DFT results

crystal & space group & case & experiment & theory & remark & result \\
\hline
GeSb$_{2}$SeTe$_{3}$ & - & two-dimensional crystal & - & PBE+D2 & doubtful & electron affinity 3.92 eV \\
Mo$_{4}$TiZrN$_{6}$ & P$\bar{3}$m1, trigonal & - & - & PBE & - & energy of formation -0.74 eV/atom \\
bismuth orthovanadate & P4/nbm, tetragonal & under biaxial strain of +2% in the (001) plane, other dimensions fixed & - & HSE06 & - & computed smallest direct gap 2.555 eV \\
LiBGeO$_{4}$ & I$\bar{4}$, tetragonal & - & - & HSE06@PBE & - & computed smallest direct gap 6.713 eV \\
AlCuAgPt & Pmmm, orthorhombic & - & - & PET-MAD-S 1.6 (machine-learned potential) & without LO-TO splitting & top optical phonon 245 cm-1 \\
GaInCu$_{2}$O$_{4}$ & P$\bar{3}$m1, trigonal & at the lattice parameters of Cu$_{2}$InAlO$_{4}$ & - & HSE06 & - & computed band gap 2.06 eV \\
ZrHf$_{2}$S$_{5}$Se & P3m1, trigonal & - & - & MACE-MPA-0+D3(BJ) (machine-learned potential) & - & volume 22.2 Å³/atom \\
cubic HfO2 & Fm-3m & - & HfO2 (phase not stated): smallest direct gap 5.9 eV & r2SCAN & - & computed smallest direct gap 4.358 eV \\
TiZrBa$_{2}$O$_{6}$ & Fm$\bar{3}$m, cubic & - & - & revTPSS & - & volume 13.9 Å³/atom \\
WNbSi$_{4}$ & F222, orthorhombic & - & - & LDA & doubtful: it includes the strain energy of another functional's geometry & energy of formation -0.44 eV/atom \\
tetragonal rutile vanadium(IV) oxide & - & pressurized to 3 GPa & VO2 (P42/mnm) at ambient pressure: volume 9.77 Å³/atom (diffraction) & PBE & - & volume 9.8 Å³/atom \\
silver difluoride & Fm$\bar{3}$m, cubic & - & - & PBEsol & doubtful: it includes the strain energy of another functional's geometry & energy relative to the Pbca structure 146.4 meV/atom \\
PbHfSr$_{2}$O$_{6}$ & P4/mmm, tetragonal & - & - & PBEsol & - & energy of formation -2.58 eV/atom \\
carbon & - & two-dimensional crystal & - & r2SCAN & - & work function 4.27 eV \\
WMo7N8 & P3m1 & -0.5% biaxial strain in the (0001) plane & - & r2SCAN & - & volume 10.0 Å³/atom \\
AlZrHf$_{2}$ & Pmm2, orthorhombic & +1.6% biaxial strain parallel to (010) & - & PBEsol & - & lattice constant a 3.145 Å; lattice constant b 4.889 Å; lattice constant c 5.377 Å; density 9.543 g/cm³; mean distance to the nearest neighbour 3.010 Å; shortest distance from Zr to its first shell of neighbours 3.015 Å \\